{"formula": "MgZn2O3", "sg": "Cmc21, no. 36", "case": "[010]–[100] shear strain: +4.5%", "xc": "rigid-ion Morse (force field)", "strain-induced change in total energy [meV atom⁻¹]": 2.494, "tangential stress [GPa]": 1.512}
{"formula": "TaS2", "case": "sheet, +4% biaxial strain in its plane", "xc": "PET-OMat-S (machine-learned potential)", "strain-induced change in total energy [meV atom⁻¹]": 44.35, "mean normal membrane stress (tension positive) [N/m]": 5.093}
{"formula": "KNaMn4O9", "sg": "C2/m, no. 12", "xc": "PBE+U", "volume per atom [Å³ per atom]": 12.5}
{"formula": "Pb4SSeTe2", "sg": "Pm, no. 6", "xc": "rSCAN", "remark": "doubtful", "electron band mass [m₀]": 0.22}
{"formula": "Hf2NiCu", "sg": "Amm2", "case": "+1% biaxial strain in the (001) plane", "xc": "DFT (PBEsol)", "volume per atom [Å³ per atom]": 16.3}
{"formula": "WC-type NbN", "xc": "DFT (PBEsol)", "N(E) within ~0.2 eV of EF [states/eV per atom]": 0.118, "GH [GPa]": 227.7, "aggregate Young's modulus Y (VRH) [GPa]": 557.9, "elastic stiffness c11 [GPa]": 603.0, "elastic stiffness c12 [GPa]": 221.6, "elastic stiffness c13 [GPa]": 148.4, "measured": "NbN (hexagonal epsilon-NbN, P63/mmc): shear modulus = 200.5 GPa (ceramic, 300 K, ultrasonic interferometry); NbN (hexagonal): Young's modulus = 480 GPa"}
{"formula": "TiGe2", "sg": "P6/mmm", "xc": "DFT (PBEsol)", "formation energy [eV per atom]": -0.17}
{"formula": "51R-SiC", "sg": "R3m, no. 160", "case": "(0001) in-plane biaxial strain of +2%, no out-of-plane cell relaxation", "xc": "DFT (PBEsol)", "orientationally averaged effective hole mass (harmonic average) [m₀]": 0.523, "strain-induced change in total energy [meV atom⁻¹]": 14.63, "direction-averaged in-plane stress σip (positive for tension) [GPa]": 11.15, "measured": "unstrained SiC (alpha, wurtzite, P63mc): hole mass = 1 m_e (300 K)"}
{"formula": "Cu2SiO4", "sg": "I41/amd", "xc": "DFT (PBE)", "unit-cell parameter a [Å]": 5.392, "c [Å]": 11.12, "crystallographic density Dx [g/cc]": 4.502, "mean nearest-neighbour (NN) spacing [Å]": 1.737, "minimum first-shell distance around O [Å]": 1.653, "longest O bond length in the first coordination shell [Å]": 1.653}
{"formula": "Sc4IrCuAl2", "sg": "R-3m, no. 166", "xc": "DFT (PBE)", "unit-cell parameter a [Å]": 4.689, "c [Å]": 22.95, "crystallographic density Dx [g/cc]": 5.579, "mean nearest-neighbour (NN) spacing [Å]": 2.860, "minimum first-shell distance around Sc [Å]": 2.849, "longest Sc bond length in the first coordination shell [Å]": 2.882}
{"formula": "NaCl-type LiH", "case": "+1% uniaxial strain parallel to [111]", "xc": "PET-MAD-S 1.6+D3(BJ) (machine-learned potential)", "volume per atom [Å³ per atom]": 7.7, "measured": "unstrained LiH (Fm-3m): volume = 8.16 Å³/atom (diffraction)"}
{"formula": "CoNi2Pd", "sg": "P2/m, no. 10", "xc": "r2SCAN meta-GGA", "magnetic moment per atom [μB per atom]": 0.94}